crystal	symmetry	case	observed	method	result
CaMgF₄ (calcium magnesium fluoride)	#15	-	-	DFT-HSE06	theoretical min. direct gap 9.269 eV
Mo2SeTe3	C2/m	-	-	DFT-HSE06	theoretical min. direct gap 1.418 eV; directional harmonic mean hole mass ⟨1/mh*⟩⁻¹ 1.691 m₀
Cs₂In₂As₂S	-	(110) film, roughly 12 angstroms thick, using the ordered phase's crystallographic axes, outermost cesium atoms replaced by potassium	-	HSE12	theoretical min. direct gap 2.029 eV
FrLiPo	P4/nmm	-	-	DFT-HSE06	theoretical min. direct gap 1.906 eV
LiCNS	#62	(0 1 0) surface, 3.6 Å thick	-	r2SCAN+D3(BJ)-ATM	theoretical min. direct gap 5.138 eV
CdSn₂O₂Br₂	#12	sheet, 3-layer stack	-	DFT-HSE06	theoretical min. direct gap 2.913 eV
hexagonal lithium iodate	-	(101̄0) surface, 18.7 Å thick	-	vdW-DF-C09	theoretical min. direct gap 3.353 eV
WSTe	R3m	sheet, 4 layers	-	MGGAC	theoretical min. direct gap 1.679 eV
CaSnTeO₆	#149	-	-	DFT-PBEsol	theoretical min. direct gap 2.998 eV
Na₄InBr₅ (sodium indium bromide)	#87	(0 0 1) surface, 12.2 Å thick	-	DFT-PBEsol	theoretical min. direct gap 3.262 eV
orthorhombic silicon diphosphide	#62	-	smallest direct gap 2.26 eV (orthorhombic layered, polarisation-resolved reflectance contrast)	HSE06+D3(BJ)	theoretical min. direct gap 1.995 eV
MgZnS₂ (magnesium zinc sulfide)	#62	(0 1 0) surface, 5.5 Å thick	-	DFT (LDA)	theoretical min. direct gap 1.945 eV
TiSnPtS₆ (titanium tin platinum sulfide)	#146	sheet, 1L	-	mTASK	theoretical min. direct gap 1.944 eV
LaBiO₄ (lanthanum bismuth oxide)	#15	(0 0 1) surface, 8.3 Å thick	-	DFT-r2SCAN	theoretical min. direct gap 1.258 eV
BaAgP (barium silver phosphide)	#194	(112̄0) surface, 4.4 Å thick	-	r2SCAN+SOC	theoretical min. direct gap 0.997 eV
BaCa2Br6	P-31m	(11-20) surface, 7.4 Å film	-	WC	theoretical min. direct gap 4.364 eV